- rhombohedral HfNb3S6 in No. 148: DFT (PBEsol) electron band mass 0.42 m0
- cubic AlIn3N4 in No. 221: r2SCAN meta-GGA calculated Eg^dir 2.068 eV
- K2NaPO4 in I-4: r2SCAN meta-GGA (remark: doubtful) directionally averaged hole effective mass (harmonic mean) 8.100 m0
- tetragonal VAu4 in No. 87: PBEsol+SOC (remark: not the ground state) net spin moment 0.38 μ_B/atom; vs experiment: saturation moment per atom = 0.184 μB (Ni4Mo type)
- tetragonal Cd2GeSiAs4 in No. 82: r2SCAN meta-GGA average volume per atom 24.6 Å^3/atom
- tetragonal InScB2As4 in No. 121: rVV10 (remark: doubtful: the gap is so narrow that the bands may be crossed or inverted) calculated Eg^dir 0.090 eV
- monoclinic MoP2 in No. 12: DFT (PBEsol) bulk modulus K 195 GPa; vs experiment: MoP2 (Cmc21): bulk modulus = 238 GPa (equation-of-state fit to compression data)
- tetragonal Cd5S4Se in No. 82: HSE06 hybrid DFT calculated Eg^dir 1.986 eV
- orthorhombic Na4Au2PBi in No. 38: r2SCAN meta-GGA lowest zone-center optical phonon frequency (negative if imaginary) 40.06 cm⁻¹
- monoclinic CsCl2 in No. 12, at the lattice parameters of CsBr2: PET-OMat-S (machine-learned potential) (remark: without LO-TO splitting) highest phonon wavenumber at q = 0 (without LO–TO splitting) 360 cm⁻¹
- orthorhombic MgZnS2 in No. 33, (001)-plane biaxial strain: -0.5%: DFT (PBEsol) (remark: without LO-TO splitting) highest phonon wavenumber at q = 0 (without LO–TO splitting) 361 cm⁻¹
- NbWRuNi in P-1: DFT (PBEsol) DOS within ~0.4 eV of EF 0.748 states/eV per atom, maximum zone-centre phonon frequency ω_max of the modelled cell 257.3 cm⁻¹
- rock-salt SrO, -2.4% [111] uniaxial strain, lateral dimensions fixed: r²SCAN+D4 static k value 15.6; vs experiment: unstrained SrO (cubic, Fm-3m): static permittivity = 13.3
- tetragonal CaRh2TlSi in No. 107, pressurized to 5 GPa: r2SCAN meta-GGA average volume per atom 18.5 Å^3/atom
- full-Heusler HfCo2Ga, uniaxial strain ∥ [111]: -1%: revTPSS net spin moment 0.25 μ_B/atom; vs experiment: unstrained HfCo2Ga (Fm-3m): saturation moment per atom = 0.15 μB
- tetragonal ZrHf2Ru in No. 99: r2SCAN meta-GGA calculated band gap 0.00 eV
- monoclinic Ru4As6BiP in No. 8: HSEsol electron band mass 0.63 m0
- tetragonal CuInGeS4 in No. 82, +3% biaxial strain in (100), no Poisson relaxation: mBJ calculated band gap 1.54 eV
- scheelite-type YVO4 in No. 88: optPBE-vdW calculated band gap 2.65 eV; vs experiment: YVO4 (I41/amd): band gap = 3.7 eV (host lattice of activated phosphor)
- hexagonal RbCdCl3 in No. 194: r2SCAN meta-GGA average volume per atom 29.2 Å^3/atom; vs experiment: RbCdCl3 (Pnma): volume = 26.90 Å³/atom (diffraction)
- cubic PtN2 in No. 205, uniaxial strain ∥ [001]: -0.75%: DFT (PBEsol) average volume per atom 9.2 Å^3/atom
- Ti2AlN in P63/mmc: SCAN+rVV10 average volume per atom 13.0 Å^3/atom
- monoclinic InGaP2 in No. 12: DFT (PBEsol) lattice parameter a 6.407 Å, unit cell dimension b 3.716 Å, unit-cell parameter c 6.528 Å, crystallographic density Dx 5.574 g cm⁻³, average nearest-neighbor distance 2.594 Å, mean nearest-neighbour (NN) distance of gallium for a coordination number of 6 2.558 Å
- orthorhombic BeCd2O3 in No. 44: DD-RSH-CAM calculated Eg^dir 2.917 eV